Computed values

β-MoSi2 (space group P6_222)
functional: r2SCAN
remark: without LO-TO splitting
highest phonon wavenumber at q = 0 (without LO–TO splitting): 418 1/cm
lab value: MoSi2 (I4/mmm): highest zone-centre phonon = 440 cm⁻¹ (Raman scattering)

BaNCSCl (space group P2_1/m)
functional: PBE
static k value: 8.1